Q: What does r2SCAN+rVV10 give for α-tin monoxide (P4/nmm)?
A: The volume is 17.2 Å³ per atom.
In the lab, it shows a volume of 17.46 Å³/atom (diffraction).

Q: What does PBEsol give for SnGe3 (P-4m2)?
A: The volume is 25.7 Å³ per atom.

Q: What does r2SCAN+D3(BJ)-ATM give for C8H12O4 (P-1)?
A: The volume is 8.0 Å³ per atom.
Experimentally, it has a volume of 8.83 Å³/atom (296 K, diffraction).

Task: estimate the MACE-MPA-0 (machine-learned potential) result for Co1 Se4 Ti2 (C2/m).
Answer: volume 18.5 Å³ per atom

Q: What does SOGGA11 give for Ag1 In2 Ni3 Zr2 (P-4m2) (+3% uniaxial strain parallel to [001])?
A: The volume is 17.6 Å³ per atom.

Task: estimate the PBEsol result for C3 Y4 (I-43d) (at 1.5 GPa).
Answer: volume 16.5 Å³ per atom

Task: estimate the MACE-MPA-0 (machine-learned potential) result for Co4 Sc2 Ti1 Zr1 (P4/mmm) (under biaxial strain of +3.6% in the (100) plane).
Answer: volume 15.4 Å³ per atom

Task: estimate the PBEsol result for Ir1 Ni5 (P-62m).
Answer: volume 11.1 Å³ per atom

Q: What does HSE06 give for UAl2 (Fd-3m) (remark: doubtful)?
A: The volume is 19.4 Å³ per atom.

Q: What does PBEsol give for Ti5Co2 (C2/c)?
A: The volume is 14.8 Å³ per atom.

Q: What does r2SCAN give for Fe6 Ga1 In1 (P4/mmm)?
A: The volume is 13.0 Å³ per atom.

Task: estimate the PET-OMat-S (machine-learned potential) result for Cd2 Hg1 Mg1 S4 (P3m1).
Answer: volume 25.6 Å³ per atom